Calculated properties

formula	symmetry	system	method	remark	result	measured
ordered MnSe₀.₅Te₀.₅	P-6m2, #187	+1% biaxial strain in the (11-20) plane	LDA	doubtful	electronic DOS in a window of about ±0.2 eV centered on the Fermi energy 0.137 states/eV per atom	-
high quartz (SiO₂)	-	+2% biaxial strain in the (11-20) plane	TPSS	-	theoretical E_gap 6.0 eV	unstrained SiO2 (amorphous, fused silica): band gap 8.7 eV
MnRu2Al	I4/mmm	-3% biaxial strain in the (001) plane, other dimensions held	GGA-PBEsol	-	theoretical E_gap 0.0 eV	-
ZnGa2Te4	C2	-	GGA-PBEsol	-	theoretical E_gap 0.9 eV	ZnGa2Te4 (phase not stated): band gap 1.35 eV (298 K, structure uncertain)
Zn₃SrO₄	R-3m, #166	-	GGA-PBEsol	-	mass density 6.414 g/cc; mean nearest-neighbor separation 2.214 Å; lattice constant a 3.198 Å; lattice parameter c 30.50 Å; average nearest-neighbor distance at the 6-coordinate Zn site 2.185 Å	-
Cd6S3SeTe2	P3m1	-	PET-OMat-S (machine-learned potential)	-	elastic modulus C44 7.33 GPa	-
Mn₄CaO₉	P4/n, #85	-	r²SCAN	-	highest spin moment of any atom 2.900 Bohr magnetons	-
wurtzite AlSb	P63mc	+2.4% biaxial strain in the (0001) plane, other dimensions held	GGA-PBEsol	doubtful	static k value 14	unstrained AlSb (F-43m): static permittivity 11 (300 K)
Cs4PtPdC4	P-3m1	-	WC	-	electron effective mass 0.39 mₑ	-
Bi₂Sb₂SeS₃Te₂	-	free-standing 2D crystal	GGA-PBEsol	-	theoretical lowest direct band-gap energy E_dir 1.163 eV	-
ordered Hf₀.₇₅Zr₀.₂₅O₂	P-42m, #111	-	GGA-PBE	doubtful	directionally averaged hole effective mass (harmonic mean) 1.279 mₑ	-
AgNi	R-3m, #166	+2% biaxial strain in the (11-20) plane	SevenNet-l3i5 (machine-learned potential)	-	strain energy 7.203 meV per atom; average in-plane normal stress (+ tensile, − compressive) 3.845 GPa	-
CaSb₂O₆	P-31m, #162	on the lattice of PbSb2O6	HSE06@PBE	-	theoretical lowest direct band-gap energy E_dir 4.655 eV	-
Li₁₃Ge₅	P-3m1, #164	-	PET-OMAD-S (machine-learned potential)	-	wavenumber of the lowest-lying optical phonon at the Brillouin zone centre (negative if imaginary) 48.95 cm⁻¹	-
bct Sn	I4/mmm, #139	-	r²SCAN	-	average volume per atom 27 Å³/atom	volume 29.51 Å³/atom (diffraction)
ordered Hf₀.₄Ti₀.₆N	I4/mmm, #139	+0.75% uniaxial strain along [100]	GGA-PBEsol	-	electronic DOS in a window of about ±0.2 eV centered on the Fermi energy 0.373 states/eV per atom; strain energy 0.726 meV per atom; uniaxial normal stress (compression negative) 3.220 GPa	-
Bi₆TeSe₅	P3m1, #156	-	GFN1-xTB (tight binding)	-	wavenumber of the lowest-lying optical phonon at the Brillouin zone centre (negative if imaginary) 11.28 cm⁻¹	-
ordered RuGe₀.₅Si₀.₅	Pmn2₁, #31	+1% biaxial strain in the (001) plane, other dimensions held	GGA-PBEsol	-	mean nearest-neighbor separation 2.470 Å; minimum first-shell coordination distance d_min of Ru 2.451 Å; maximum first-shell Ru–neighbour separation r_max 2.537 Å	-
Sr2HfZrO6	Fm-3m	at 5 GPa	PET-OMAD-S (machine-learned potential)	-	isotropic shear modulus μ (Hill approximation) 99.52 GPa; E_VRH 252.9 GPa; elastic modulus C11 384.9 GPa; elastic modulus C12 83.07 GPa; elastic modulus C44 74.85 GPa	-
AuAg2PdIn	R3m	-1.2% biaxial strain in the (0001) plane	r2SCAN+rVV10	-	electronic DOS in a window of about ±0.2 eV centered on the Fermi energy 0.290 states/eV per atom	-
Ca₄PSbO	Cmcm, #63	Amm2 order with 78% unlike pairs	r²SCAN	-	electron effective mass 0.28 mₑ	-
FeMgO₂	R-3m, #166	-	GGA-PBE	-	electronic DOS in a window of about ±0.2 eV centered on the Fermi energy 0.426 states/eV per atom; mean magnitude of the group velocity on the Fermi surface 2.015 10⁵ m/s; degree of spin polarisation around EF -100 %; highest spin moment of any atom 3.553 Bohr magnetons	-
W2TiReS8	P3m1	+1% uniaxial strain along [11-20]	GGA-PBEsol	doubtful	electronic DOS in a window of about ±0.4 eV centered on the Fermi energy 0.305 states/eV per atom; highest spin moment of any atom 0.000 Bohr magnetons	-
WTi	Pm-3m, #221	-1% biaxial strain in the (001) plane	revPBE	-	electronic DOS in a window of about ±0.2 eV centered on the Fermi energy 1.605 states/eV per atom; mean magnitude of the group velocity on the Fermi surface 4.575 10⁵ m/s	-
ScInN2	P3m1	-	GGA-PBE	-	electron effective mass 0.20 mₑ	-
Zr₂PbBaO₆	Pmm2, #25	+1.6% uniaxial strain along [001], other dimensions held	GGA-PBEsol	doubtful	directionally averaged hole effective mass (harmonic mean) 1.778 mₑ	-
Ni	Fm-3m, #225	-	GGA-PBE	-	electronic DOS in a window of about ±0.2 eV centered on the Fermi energy 1.692 states/eV per atom; mean magnitude of the group velocity on the Fermi surface 2.797 10⁵ m/s; degree of spin polarisation around EF -79.87 %; isotropic shear modulus μ (Hill approximation) 93.47 GPa; E_VRH 242.0 GPa; elastic modulus C11 273.9 GPa	shear modulus 76 GPa (typical value), Young's modulus 210 GPa (298 K), C11 250 GPa (rounded values)
K6Si2O7	P21/c	+2.4% uniaxial strain along [010]	PET-OMAD-S (machine-learned potential)	-	strain energy 1.648 meV per atom; uniaxial normal stress (compression negative) 1.272 GPa	-
rutile HfO₂	-	-	PBEsol+U	-	directionally averaged hole effective mass (harmonic mean) 1.957 mₑ	-
zircon-type VLuO₄	I4₁/amd, #141	-	PBE+U	-	average volume per atom 13 Å³/atom	volume 12.80 Å³/atom (298 K, diffraction)
Y₄LaN₅	R-3m, #166	-	r²SCAN	-	average volume per atom 15 Å³/atom	-
HfPbO₃	I4/mcm, #140	-	r²SCAN	-	theoretical lowest direct band-gap energy E_dir 2.791 eV	HfPbO3 (perovskite, Pbam): band gap 3.4 eV (optical measurement)